First-principles data

Within SevenNet-0 (machine-learned potential), Mg1 O5 Pb1 Zr1 (P-1, No. 2) is found to have a volume of 13.3 Å³ per atom.
Cs1 I2 Tl1 (R3m, No. 160) was studied in GGA-PBEsol, where its volume equals 47.5 Å³ per atom.
F2 H1 Li3 (P-3m1, No. 164) was studied in GGA-PBEsol, where its volume equals 8.0 Å³ per atom.
Within vdW-DF2, H1 I2 K1 Sn1 (P2<sub>1</sub>/m, No. 11) is found to have a volume of 37.5 Å³ per atom.
Ga1 Ir2 Sc1 (Fm-3m, No. 225) (+1% isotropic strain within the (110) plane) was studied in r²SCAN, where its volume equals 15.2 Å³ per atom.
Within GGA-PBEsol, Ta1 Zr4 (P-1, No. 2) is found to have a volume of 21.1 Å³ per atom.
Within LDA, Sb1 Sn1 Zn4 (P4/mmm, No. 123) is found to have a volume of 20.1 Å³ per atom.
F6 Ge1 Hg1 (R-3, No. 148) was studied in GGA-PBEsol, where its volume equals 13.8 Å³ per atom.
In4 P3 Sb1 (Amm2, No. 38) was studied in r²SCAN+D4, where its volume equals 27.7 Å³ per atom.
Cl6 Li1 Rb1 Sn1 (P312, No. 149) was studied in OFR2, where its volume equals 28.9 Å³ per atom.
Cs2 Hf1 Se3 (Cmcm, No. 63) was studied in GGA-PBEsol, where its volume equals 35.9 Å³ per atom.
Hf4NbMoC6 (C2/m) was studied in SOGGA11, where its volume equals 12.0 Å³ per atom.
Zr3Pd (Pm-3n) was studied in mBEEF, where its volume equals 20.2 Å³ per atom.
Within PET-OMat-S (machine-learned potential), Si3 Sn2 (C2/m, No. 12) is found to have a volume of 25.8 Å³ per atom.
Within PET-OMat-S (machine-learned potential), C2 Cd1 P1 Ti4 (P-6m2, No. 187) is found to have a volume of 13.9 Å³ per atom.
Al1 Cu2 Ti1 (Fm-3m, No. 225) was studied in r²SCAN, where its volume equals 13.4 Å³ per atom. Experiment gives it a volume of 13.66 Å³/atom (diffraction).